Simulation summary

MnS2 (P-3m1) by DFT-LDA → DOS within ~0.4 eV of E_F 0.649 states/eV per atom, DOS spin polarization near E_F -20.18 %, largest local magnetic moment (spin contribution) 2.240 μ_B; vs experiment: MnS2 (pyrite, Pa-3): ordered moment 5 μB (for Mn)
BaZnO2 (R-3m) by PBEsol+D3(BJ) → average volume per atom 20.8 Å³/atom; vs experiment: BaZnO2 (P3121): volume 17.00 Å³/atom (diffraction)